Calculations on the (110) surface of Mn2IrSi (space group F-43m) (6.1 Å film) with PBEsol (remark: doubtful) yield a specific surface energy of 2.44 J m-2.

With HSEsol, we obtain for a (110)-oriented slab of Mg2Sc3Ni2 (film thickness ~11 Å, plane indexed on the ordered lattice, Li replacing the outermost Mg atoms) a N(E) within ~0.2 eV of E_F of 0.511 states/eV per atom, a near-E_F spin polarization of -4.12 % and a largest atomic spin magnetic moment of 0.603 μB.

Calculations on Cs3AgAuI (space group C2/c, No. 15) with SevenNet-l3i5 (machine-learned potential) yield a frequency of the highest optical mode at Γ in the computed cell of 67.42 cm⁻¹ and a mixing enthalpy with respect to C2/c Cs3Au2I and C2/c Cs3Ag2I of -2.762 meV atom⁻¹.

With r²SCAN, we obtain for YbPdTl (space group P31m, No. 157) a unit-cell parameter c of 3.868 angstrom.

With r²SCAN, we obtain for a substitutional Al impurity at the Co site in Hf3RhCo2 (space group P4/mmm, No. 123) (1 out of 8) a N(E) within ~0.4 eV of E_F of 0.626 states/eV per atom and a near-E_F spin polarization of 25.68 %.

Calculations on Cs5CuSb2 (space group R-3m, No. 166) with PBEsol yield a cell volume per atom of 42.3 Å3/atom.

Calculations on the (100) ScInCrF6 surface (space group C2, No. 5) (d_slab = 5.8 Å) with PBEsol yield a largest atomic spin magnetic moment of 3.146 μB.

With HSE06, we obtain for the (110) Rb2PtH6 surface (space group Fm-3m, No. 225) (d_slab = 8.9 Å) a specific surface energy of 0.19 J m-2.

Calculations on a neutral Zn interstitial in Ti3Ir2Zn3 (space group P-62m, No. 189) (24-site supercell, all Δμ = 0 relative to the elemental phases) with PET-OMAD-S (machine-learned potential) yield a formation energy E_f of -0.17 eV.

Calculations on the (100) BaCuAlSi2 surface (space group I-4m2, No. 119) (d_slab = 6.5 Å) with PBEsol (remark: doubtful: the average over energy may be far from the value at the Fermi level itself, and can even change the other way) yield a N(E) within ~0.2 eV of E_F of 0.421 states/eV per atom.

Calculations on the (110) surface of Ag3Cu (space group P4/mmm) (8.0 Å film) with optB86b-vdW (remark: doubtful: it includes the strain energy of another functional's geometry) yield a specific surface energy of 1.25 J m-2.

Calculations on a neutral Ta vacancy defect (next to 2 C and 1 N) in Ta4CN (space group C2/m, No. 12) (36-atom supercell) with PBEsol yield a N(E) within ~0.4 eV of E_F of 0.356 states/eV per atom.

With PBEsol, we obtain for the (11-20) surface of MgHg2Zn2Te5 (space group R3m) (4.5 Å film) a CBM depth below vacuum of 3.46 eV.

With HSE06, we obtain for a neutral Zn vacancy in BaCaZnIn (space group F-43m) (32-atom cell, from the pure elements) (remark: doubtful: it includes the strain energy of another functional's geometry) a formation energy E_f of 0.51 eV.

With r²SCAN, we obtain for the (110) CaPtH4 surface (space group Immm, No. 71) (d_slab = 12.0 Å) a specific surface energy of 0.36 J m-2.

With MS0, we obtain for KBr (space group R3m) a cell volume per atom of 36.7 Å3/atom. As measured, KBr (Fm-3m) has a volume of 35.69 Å³/atom (diffraction).

Calculations on the (11-20) ordered In0.5Ga1.5NAs surface (space group P3m1, No. 156) (d_slab = 7.2 Å) with HSE03 yield a VBM depth below vacuum of 5.15 eV.

Calculations on a neutral Ir interstitial in IrGe4 (space group C2/c, No. 15) (30-atom supercell) with PBEsol yield a N(E) within ~0.4 eV of E_F of 0.269 states/eV per atom.

Calculations on a substitutional Te impurity at the Sb site in Ga4SnSb2Se (space group I-42m, No. 121) (1 out of 8) with PBEsol (remark: doubtful) yield a substitutional energy of 0.03 eV.

Calculations on a neutral Co vacancy defect in NbRhCo4 (space group F-43m, No. 216) (24-site supercell, all Δμ = 0 relative to the elemental phases) with PBEsol yield a formation energy E_f of 1.32 eV.

Calculations on TiS5 (space group Cmcm, No. 63) with rVV10 (remark: without LO-TO splitting) yield an ω_max(Γ) of 518 cm⁻¹.

Calculations on CsZnInCl6 (space group P312, No. 149) with r²SCAN (remark: doubtful) yield a direction-averaged hole mass m_h (harmonic mean) of 2.853 m_e.

With PBEsol, we obtain for the (110) VNbO4 surface (space group C2/m, No. 12) (d_slab = 11.0 Å) a N(E) within ~0.2 eV of E_F of 0.482 states/eV per atom, a near-E_F spin polarization of 97.56 % and a largest atomic spin magnetic moment of 1.432 μB.

Calculations on a substitutional Hf impurity at the Nb site in Ba3FeNb2O9 (space group P-3m1, No. 164) (1 out of 6) with PBEsol yield a substitutional energy of -1.60 eV.